* HgSSe3Zn3(010) (Cm), slab thickness = 4.0 Å: PBEsol VBM depth below vacuum 5.7 eV
* ScTe2 (Immm), (100) surface, 11.7 Å film: PBEsol E_vac − EF 4.7 eV
* B7Mg (C2/m), Te_Mg (12-fold site), 1 out of 8: LDA (remark: doubtful: it includes the strain energy of another functional's geometry) substitution energy 8.0 eV
* N4Ti4V(001) (I4/m), slab thickness = 6.3 Å: HSE06 N(E) within ~0.2 eV of EF 0.263 states/eV per atom, degree of spin polarisation around EF 13.85 %, largest on-site spin moment 1.781 μ_B
* Br2Cl4Cs2Ru (I4/mmm): MACE-MPA-0 (machine-learned potential) volume 35 Å3/atom
* Mg3CdSn2O8 (Imm2), neutral O vacancy (next to 3 Mg and 1 Sn), 28-atom cell: r2SCAN average outward relaxation of the first-neighbor shell around the defect 0.095 Å, greatest distance moved by any host atom 0.318 Å
* Hg2MgSe3(100) (Imm2), slab thickness = 8.6 Å: PBEsol electron affinity 4.5 eV
* TiNiAg (I4mm): LDA N(E) within ~0.2 eV of EF 0.469 states/eV per atom, ⟨vF⟩ 3.613 10⁵ m/s
* S4SnZr(100) (P21), slab thickness = 18.7 Å: HSE06 calculated direct band gap 1.437 eV
* CrFrSe2, film, in (11-20) orientation,, ~8 Å thick, indexed on the ordered crystal's axes, outermost Fr replaced by Na: r2SCAN VBM depth below vacuum 4.2 eV
* Fe2GeO5 (Cmcm): PBEsol (remark: without LO-TO splitting) maximum zone-center phonon frequency (no LO-TO splitting) 748 cm^-1
* CdZn4S5 (Cm), neutral Cd-on-Zn antisite (site 1 of 4), 30-atom cell: HSE06 calculated maximum bandgap in the neighbourhood of the Fermi energy 2.881 eV, calculated energy gap between occupied and unoccupied states 2.881 eV; vs experiment: CdZn4S5 (alloy, F-43m): band gap 3.25 eV (film, 190 nm, optical absorption)